When a neutral missing Sn atom (site 2 of 3) in ordered Sn0.3125Ge0.6875 in Pmm2, orthorhombic (32-atom cell, Sn-rich) is calculated with DFT-PBE (remark: doubtful: it includes the strain energy of another functional's geometry), the E_f is 1.4 eV.
Measurements on CuNaO (I4/mmm) find a = 8.87, c = 4.67 Å (diffraction). When CuNaO in I4/mmm, tetragonal is calculated with DFT-PBEsol, the cell length a is 8.764 Å and the lattice parameter c is 4.682 Å.
When NiVF in R3m, rhombohedral is calculated with PET-OMAD-S (machine-learned potential), the B_0 is 176 GPa.
When a (010) slab of W3Ge2Si4 in Fmm2, orthorhombic (20.8 Å film) is calculated with rev-vdW-DF2, the calculated band-gap energy is 0.0 eV.
We ran SCAN on NaLiTaNbO6 in R3 (remark: doubtful: it includes the strain energy of another functional's geometry) and found that its enthalpy of formation is -2.8 eV atom⁻¹.
As measured, bulk Tl (P63/mmc) has a band gap of 0 eV (a metal, no gap). When a (11-20) slab of alpha-thallium (10.3 Å film) is calculated with DFT-PBEsol, the calculated band-gap energy is 0.0 eV.
When a neutral missing Si atom (next to 2 Ge and 2 Si) in ordered Ge0.375Si0.625 in Amm2, orthorhombic (32-atom cell, Ge-rich) is calculated with PET-MAD-S 1.6 (machine-learned potential), the E_f is 3.5 eV.
We ran DFT-r2SCAN on Pd4Se3S5 in R3 and found that its cell length a is 8.575 Å and its lattice parameter c is 10.43 Å.
We ran SevenNet-0 (machine-learned potential) on a (11-20) slab of ilmenite-type zinc metatitanate in R-3, rhombohedral (5.1 Å film) and found that its surface energy σ is 0.8 J/m^2.
When Pt (phase not stated) is measured, the mean surface energy is 2.28 J/m² (at melting point). We ran DFT-PBE on a (10-10) slab of hcp platinum (7.2 Å film) and found that its surface energy σ is 1.2 J/m^2.
We ran DFT (LDA) on a freestanding sheet of alpha-titanium trichloride (1 layer) and found that its density of electronic states g(E) within roughly 0.2 eV on either side of the Fermi level is 0.830 states/eV per atom, its spin polarisation near the Fermi level is 99.17 % and its largest on-site spin moment is 0.737 Bohr magnetons.
We ran DFT-PBE on a (11-20) slab of rhombohedral lanthanum aluminate in R-3c, rhombohedral (10.8 Å film) and found that its conduction band minimum below the vacuum level is 2.4 eV.
We ran DFT-PBEsol on a N substitutional on S in AuKS in Cmcm, orthorhombic (1 in 8) and found that its total spin moment m_s of the cell is 1 Bohr magnetons and its largest on-site spin moment is 0.446 Bohr magnetons.
We ran DFT-r2SCAN on the (100) surface of TiMoC in I-4m2 (4.2 Å film) and found that its calculated band-gap energy is 0.0 eV.
When a (11-20) slab of ordered W0.5Mo0.5N in P3m1, trigonal (4.4 Å film) is calculated with DFT (LDA), the density of electronic states g(E) within roughly 0.2 eV on either side of the Fermi level is 0.478 states/eV per atom.
When ZrHf5Si2O16 in I-4m2, tetragonal is calculated with MACE-MPA-0+D3(BJ) (machine-learned potential), the average volume per atom is 11 Å3/atom.
We ran DFT-PBE on ordered AlAs0.5Sb0.5 in R3m, rhombohedral and found that its lowest Γ-point phonon frequency excluding acoustic modes (imaginary reported as negative) is 60.05 1/cm.
When a freestanding sheet of Ge2Sb2Se5 in P-3m1, trigonal (2 layers) is calculated with rev-vdW-DF2, the IP is 5.1 eV.
In experiments on NiSi (Pnma), the work function is 4.84 eV (approximate value). We ran revPBE on a (001) slab of MnP-type nickel monosilicide (8.3 Å film) and found that its workfunction is 4.2 eV.
Measurements on Li (Im-3m) find a work function of 2.93 eV. When a (110) slab of Li (lithium) in Im-3m, cubic (9.7 Å film) is calculated with BLYP, the workfunction is 2.8 eV.
When a freestanding sheet of beta-zirconium nitride chloride (1 layer) is calculated with DFT (LDA), the conduction band minimum below the vacuum level is 5.1 eV.
When W2NbTaSe7Te in Cm, monoclinic is calculated with PBE+D3(BJ), the average volume per atom is 21 Å3/atom.
In experiments on GaAs (cubic, F-43m), the electron affinity is 4.07 eV. We ran DFT-PBEsol on a (10-10) slab of WZ gallium arsenide (6.9 Å film) and found that its conduction band minimum below the vacuum level is 3.9 eV.
We ran PW91 on a neutral Ga antisite on the Te site in a sheet of GaTe (gallium telluride) (36-atom cell) (remark: doubtful) and found that its total spin moment m_s of the cell is 0.999 Bohr magnetons.